First-principles data

FeNi4Zn3 [P4/mmm] by SevenNet-l3i5 (machine-learned potential) => elastic stiffness c44 77.99 GPa, Poisson's ratio (Hill) 0.358, vL (polycrystal) 5.057 km/s, polycrystalline shear wave velocity 2.380 km/s, ΘD (elastic) 349.2 K
Sc5RhAg4 [P4/mmm, no. 123] by PET-OMAD-S (machine-learned potential) => elastic stiffness c44 50.74 GPa, Poisson's ratio (Hill) 0.342, vL (polycrystal) 4.511 km/s, polycrystalline shear wave velocity 2.210 km/s, ΘD (elastic) 278.8 K
VPd3 [P63/mmc, no. 194] by SevenNet-0 (machine-learned potential) => elastic stiffness c44 25.64 GPa, Poisson's ratio (Hill) 0.391, vL (polycrystal) 4.633 km/s, polycrystalline shear wave velocity 1.957 km/s, ΘD (elastic) 268.1 K; vs experimental value: VPd3 (I4/mmm): longitudinal speed of sound 5.14 km/s (by ultrasonic measurement, on a polycrystal), transverse speed of sound 2.664 km/s (polycrystal, ultrasonic)
K2BaTa2O7 [I4/mmm, no. 139] by SevenNet-0 (machine-learned potential) => elastic stiffness c44 28.31 GPa, Poisson's ratio (Hill) 0.270, vL (polycrystal) 5.092 km/s, polycrystalline shear wave velocity 2.858 km/s, ΘD (elastic) 382.1 K